[PBEsol] InAlN2 (P3m1, No. 156), -3% strain applied along the [0001] axis: mean electron mass = 0.15 electron masses
[PBEsol] KAgTa2O6 (R32) (remark: doubtful): mean electron mass = 0.46 electron masses
[GFN1-xTB (tight binding)] ZrS2 (P21/c, No. 14), (010) biaxial strain, ε = +0.8% (remark: doubtful): mean electron mass = 3.52 electron masses
[PBE] W3S5Se, sheet: mean electron mass = 0.30 electron masses
[SCAN] Se (P3121, No. 152): mean electron mass = 0.12 electron masses
[r2SCAN] Al6MoO12 (R-3, No. 148) (remark: doubtful): mean electron mass = 6.66 electron masses
[PBEsol] In4AlP5 (R3m, No. 160): mean electron mass = 0.08 electron masses
[GLLB-SC] Sn3SiS4Se4 (P-3m1, No. 164): mean electron mass = 0.44 electron masses
[LDA] Na3AlCSe (Ima2): mean electron mass = 0.17 electron masses
[PBEsol] Pb2SnTiO6 (P4/mmm, No. 123): mean electron mass = 0.29 electron masses
[WC] ScAlO3 (I4/mcm, No. 140), under 8 GPa pressure: mean electron mass = 1.12 electron masses
[WC] AlBN2 (R3m): mean electron mass = 0.42 electron masses
[PBEsol] Mg2Cd4Se3Te3 (P3m1), -2.4% uniaxial strain along [11-20]: mean electron mass = 0.09 electron masses
[PBE+D3] defect chalcopyrite CdGa2Se4, (110) biaxial strain, ε = +0.75%: mean electron mass = 0.14 electron masses [observed: unstrained CdGa2Se4 (I-4): electron mass 0.14 m_e (single crystal, 13 K, analysis of measured exciton spectra)]
[PBE] LaYLu2O6 (Pm, No. 6), -1% strain applied along the [100] axis: mean electron mass = 0.58 electron masses
[GLLB-SC] SiGe (P3m1): mean electron mass = 0.24 electron masses
[PBE+D4] In6GaAlN8 (P3m1, No. 156), -4.5% [0001] uniaxial strain, lateral dimensions fixed: mean electron mass = 0.08 electron masses
[PBEsol] InSe, sheet: mean electron mass = 0.17 electron masses
[PBEsol] AgBiNb2O6 (Pmm2, No. 25) (remark: doubtful: the gap is so narrow that the bands may be inverted): mean electron mass = 0.45 electron masses
[PBEsol] β-Si3N4, (0001) biaxial strain, ε = +1% (remark: doubtful): mean electron mass = 0.86 electron masses [observed: Si3N4 (amorphous): electron mass 0.5 m_e (film, approximate value)]
[PBE] KLiTaNbO6 (R3, No. 146): mean electron mass = 0.88 electron masses
[LDA] InGaSSe (Pm, No. 6): mean electron mass = 0.09 electron masses
[PBE] Y2Ga3N5 (I4/mmm, No. 139): mean electron mass = 0.25 electron masses
[GFN1-xTB (tight binding)] WMoSe4 (P-6m2, No. 187), (0001) biaxial strain, ε = +1.2%: mean electron mass = 0.98 electron masses